ZrPt3 (space group P63/mmc) by DFT (r2SCAN) -> atomic volume 16.3 Å³/atom; vs observed: ZrPt3 (Pm-3m): volume 15.88 Å³/atom (diffraction)
K3LiMo2O8 (space group P-3m1) by DFT (r2SCAN) -> atomic volume 15.9 Å³/atom
Se (space group Cc) by r2SCAN+rVV10 -> atomic volume 34.6 Å³/atom; vs observed: Se (P21/c): volume 30.13 Å³/atom (diffraction)
Nb2Pd9Al (space group P4/mmm) by DFT (r2SCAN) -> atomic volume 15.0 Å³/atom